Calculated properties

ThTi6N2 (space group P21212); r2SCAN; net magnetization: 0.00 μB per atom
VCu₂O₃ (space group P1̄); r2SCAN+U (remark: the magnetic order is undecided); net magnetization: 0.17 μB per atom
MoVTi₂Te₅ (space group P1̄); r2SCAN+rVV10; net magnetization: 0.06 μB per atom
CaAg4MgO4 (space group P21); r2SCAN; net magnetization: 0.00 μB per atom
BiCo2GaO5 (space group Aem2); r2SCAN+U+rVV10; net magnetization: 0.00 μB per atom
Ni₃Co₅ (space group Im3̄m); r2SCAN; net magnetization: 1.48 μB per atom
NiMn2S4 (space group Fd-3m); r2SCAN; net magnetization: 0.86 μB per atom
Al₃LuO₆ (space group Pnma); r2SCAN; net magnetization: 0.00 μB per atom
MnSnP₂O₈ (space group P2₁/m); r2SCAN+U; net magnetization: 0.00 μB per atom
Fe2VO4 (space group Imma); r2SCAN+U; net magnetization: 0.14 μB per atom [lab value: Fe2VO4 (cubic inverse spinel, Fd-3m): saturation moment per atom 0.1043 μB (powder, 77 K, magnetometry)]
Ru₂SnSe₄ (space group P2₁/c); r2SCAN+rVV10; net magnetization: 0.00 μB per atom
C₃₀H₁₀O₂N₁₀S₁₂ (space group P1̄); HSE06+D3; net magnetization: 0.00 μB per atom
VScTe₂ (space group P3̄m1); r2SCAN+rVV10; net magnetization: 0.62 μB per atom
Ti8Si (space group Cm); r2SCAN (remark: the magnetic order is undecided); net magnetization: 0.00 μB per atom
InMoO₆ (space group Imm2); r2SCAN+rVV10; net magnetization: 0.00 μB per atom
ZrInTbS₅ (space group Cmc2₁); r2SCAN+rVV10 (remark: 4f moments left out); net magnetization: 0.00 μB per atom
Mn₄NbSc (space group R3m); r2SCAN+rVV10; net magnetization: 0.71 μB per atom
Cu3VO3 (space group P21); r2SCAN+U; net magnetization: 0.02 μB per atom
GaSi₂ (space group Imm2); r2SCAN; net magnetization: 0.00 μB per atom
L12 scandium trialuminide; r2SCAN; net magnetization: 0.00 μB per atom
InAgAsO₅ (space group I4/mmm); r2SCAN+rVV10 (remark: the magnetic order is undecided); net magnetization: 0.12 μB per atom
GaSc₂Fe₄MnY₈O₂₄ (space group I4₁); r2SCAN (remark: the magnetic order is undecided); net magnetization: 0.10 μB per atom
MgSe (space group Pm-3n); r2SCAN+rVV10; net magnetization: 0.00 μB per atom
Sr2CdO2I2 (space group P21/c); r2SCAN+rVV10; net magnetization: 0.00 μB per atom
MnRhO₅Se (space group P2₁/c); r2SCAN+U+rVV10 (remark: the magnetic order is undecided); net magnetization: 0.54 μB per atom
ZnSrO (space group Cmcm); r2SCAN; net magnetization: 0.00 μB per atom
Bi₃RbS₅ (space group Pnma); r2SCAN+rVV10; net magnetization: 0.00 μB per atom
AgZn2FeTe4 (space group I-42m); r2SCAN+rVV10; net magnetization: 0.00 μB per atom
Co₉H₅ (space group I4/mmm); r2SCAN; net magnetization: 0.99 μB per atom
HgBrF₂ (space group P2₁/c); r2SCAN; net magnetization: 0.00 μB per atom
IrWO5 (space group Pnna); r2SCAN+rVV10 (remark: the magnetic order is undecided); net magnetization: 0.14 μB per atom
ZnCoZr₃ (space group Cmmm); r2SCAN; net magnetization: 0.00 μB per atom